Simulation summary

According to PBE, TiYO₃ (Pm3̄m) has a cell volume per atom of 12 Å³/atom. Experiment gives TiYO3 (Pnma) a volume of 11.55 Å³/atom (293 K, diffraction). According to PET-OMat-S (machine-learned potential), Al₂In₃P₅ (R3m) (remark: without LO-TO splitting) has a highest Γ-point phonon frequency of 442 cm⁻¹. According to PBE, alpha-Sn (Fd-3m) (remark: doubtful) has an average DOS within approximately ±0.2 eV of the Fermi level of 0.078 states/eV per atom. At the PBE+D3(BJ) level, AlGa₂InSe₄ (P3m1) shows an electron band mass of 0.12 mₑ. At the vdW-DF-cx level, LiAlSbNbO₆ (Pm) shows a cell volume per atom of 12 Å³/atom. According to PBEsol, a sheet of InGaS2 (+1% uniaxial strain along a shortest lattice vector) has a conduction band minimum below the vacuum level of 4.4 eV. According to PBE, IrCu (P6̄m2) has a cell volume per atom of 14 Å³/atom. At the SCAN level, a sheet of WSSe shows an E_form of -0.7 eV atom⁻¹. At the r²SCAN level, SnLiKN₂ (P4̄m2) shows a computed Eg^dir of 0.919 eV. At the PBE level, MoVN₂ (P3̄m1) shows a cell volume per atom of 9 Å³/atom. According to PBEsol, InLiS₂ (I4̄2d) (using the LiInSe₂ cell parameters) has a harmonic average of the effective mass of holes over crystal directions of 0.630 mₑ. According to r²SCAN, In2GaAlAs4 (Cm) has a computed Eg^dir of 0.695 eV. At the LDA level, Mo₂O₃S₃ (C2/m) shows an average DOS within approximately ±0.2 eV of the Fermi level of 0.362 states/eV per atom. At the LDA level, Sb₂PCl (P3m1) shows an E_form of -0.1 eV atom⁻¹. At the LDA level, WTaC₂ (C2/m) shows an average DOS within approximately ±0.4 eV of the Fermi level of 0.391 states/eV per atom. According to PBEsol, NbLaO₄ (P4̄m2) (under 4 GPa pressure) has a cell parameter a of 3.582 Å, a cell parameter along the c axis of 5.629 Å, a crystal density of 6.800 g/cm³, an average nearest-neighbor distance ⟨dNN⟩ of 2.147 Å and a mean bond length between the La site and its 4 nearest neighbours of 2.271 Å. As measured, NbLaO4 (monoclinic, C2/c) at ambient pressure has a density of 5.906 g/cm³ (powder, X-ray density, XRD unit cell).